Computed values

- cubic ClK2O6Sc (#225): GW (G0W0 from HSE06) theoretical minimum direct energy gap 3.559 eV
- SnHgS2 (P3m1), +1% uniaxial strain along [11-20]: B3LYP theoretical minimum direct energy gap 1.866 eV
- Rb3K3Hg3Te2Se (Imm2), at 4 GPa: PBEsol theoretical minimum direct energy gap 1.928 eV
- zircon-type lutetium vanadate (#141), at 6 GPa: MS-PBEl theoretical minimum direct energy gap 3.223 eV; vs experiment: LuVO4 (I41/amd) at ambient pressure: band gap 3.79 eV (normal-incidence reflectance maximum)
- 2H-copper aluminum dioxide, ε_biax = +1.6% in the (10-10) plane: HSE06 theoretical minimum direct energy gap 3.944 eV, strain energy 7.454 meV per atom, avg. in-plane stress (+ = tension) 7.266 GPa
- monoclinic Ge4Mg2SSe3Te2 (#8): HSEsol theoretical minimum direct energy gap 0.604 eV
- Na2TlInI4 (P2/m): revM06 theoretical minimum direct energy gap 4.520 eV
- tetragonal LaTaO4 (lanthanum orthotantalate) (#88), +3.6% equibiaxial strain in (001), other strain components zero: HSE06 theoretical minimum direct energy gap 6.351 eV, strain energy 31.75 meV per atom, avg. in-plane stress (+ = tension) 8.955 GPa
- hexagonal CsLa2O4Rb (#187), ε_biax = -1.5% in the (0001) plane: HSE06 theoretical minimum direct energy gap 4.478 eV
- tetragonal AlInN2 (#122): HSE06 theoretical minimum direct energy gap 2.550 eV; vs experiment: Al0.5In0.5N (alloy, wurtzite, P63mc): optical gap 2.56 eV (film, sputtered on sapphire, degenerate n-type 10^20-10^21 cm-3, Burstein-Moss shifted)
- tetragonal GaInN2 (#115), at 10 GPa: PBEsol theoretical minimum direct energy gap 0.503 eV; vs experiment: In0.5Ga0.5N (alloy, wurtzite, P63mc): band gap 1.75 eV (film, 295 K, optical absorption)
- rhombohedral La2MgO6Zr (#146): HSE06 theoretical minimum direct energy gap 6.237 eV, hole effective mass (harmonic mean over directions) 1.214 mₑ
- orthorhombic AgCs4I3 (#65), at 2 GPa: HSE06 theoretical minimum direct energy gap 2.713 eV
- CsO4Br (F-43m): r2SCAN theoretical minimum direct energy gap 3.956 eV
- YHOSe (P21/m), -3% biaxial strain in the (001) plane: DD-r²SCANH theoretical minimum direct energy gap 4.238 eV
- trigonal Bi4GeTe7 (#164), shear strain of +3% between the [1-100] and [0001] directions: B3PW91 theoretical minimum direct energy gap 1.345 eV; vs experiment: unstrained Bi4GeTe7 (P-3m1): band gap 0.22 eV (0 K)
- trigonal Al3As2P (#156), -1% uniaxial deformation along [1-100]: DSH theoretical minimum direct energy gap 3.106 eV
- trigonal CdMg2P2 (#156): TASK theoretical minimum direct energy gap 2.265 eV
- tetragonal bismuth(III) oxybromide (#129): HSE06 (remark: doubtful: it relaxed to a cell whose proportions differ from the given one's by over 8%) theoretical minimum direct energy gap 3.717 eV; vs experiment: smallest direct gap 3.0 eV (293 K, optical absorption)
- orthorhombic B4InN5 (#44): HSE06 theoretical minimum direct energy gap 3.617 eV, hole effective mass (harmonic mean over directions) 0.983 mₑ
- orthorhombic FH2Na3 (#71): HSE06 theoretical minimum direct energy gap 6.187 eV, hole effective mass (harmonic mean over directions) 1.574 mₑ, G_Hill 23.64 GPa, Young's modulus (Voigt–Reuss–Hill average) 56.39 GPa, νH 0.193, longitudinal wave speed cL in a polycrystal 5.765 km/s
- trigonal PbS3TeZn3 (#156): PBEsol theoretical minimum direct energy gap 0.703 eV
- trigonal InLuO8W2 (#164), at the lattice parameters of ScInW2O8: HSE12s theoretical minimum direct energy gap 4.933 eV
- monoclinic MgSnO3 (magnesium metastannate) (#11), ε_biax = -3% in the (001) plane: PBEsol+D3 theoretical minimum direct energy gap 1.520 eV
- BaSr2CaSe4 (Cmmm), -1.5% biaxial strain in the (010) plane: PBEsol theoretical minimum direct energy gap 1.800 eV
- MoWSe4 (P-6m2): vdW-DF-C09 theoretical minimum direct energy gap 1.349 eV; vs experiment: MoWSe4 (alloy, P63/mmc): smallest direct gap 1.6 eV (80 K, reflectance)
- rhombohedral Pb3S3Se2Sn2 (#160), at 0.5 GPa: revPBE0+SOC theoretical minimum direct energy gap 1.186 eV
- monoclinic LuO6SbSr2 (#12): HSE06 theoretical minimum direct energy gap 5.608 eV
- trigonal CdHg2MgSe4 (#156): r²SCAN-L theoretical minimum direct energy gap 0.167 eV
- rhombohedral AlGa3O8Zn2 (#166), ε_biax = -3% in the (0001) plane: DD-RSH-CAM theoretical minimum direct energy gap 6.879 eV
- rhombohedral As2Au6O6SSe (#146): HSE06 theoretical minimum direct energy gap 2.059 eV, hole effective mass (harmonic mean over directions) 0.928 mₑ
- Y3Sc2AlN6 (P3m1): HSE06 theoretical minimum direct energy gap 1.816 eV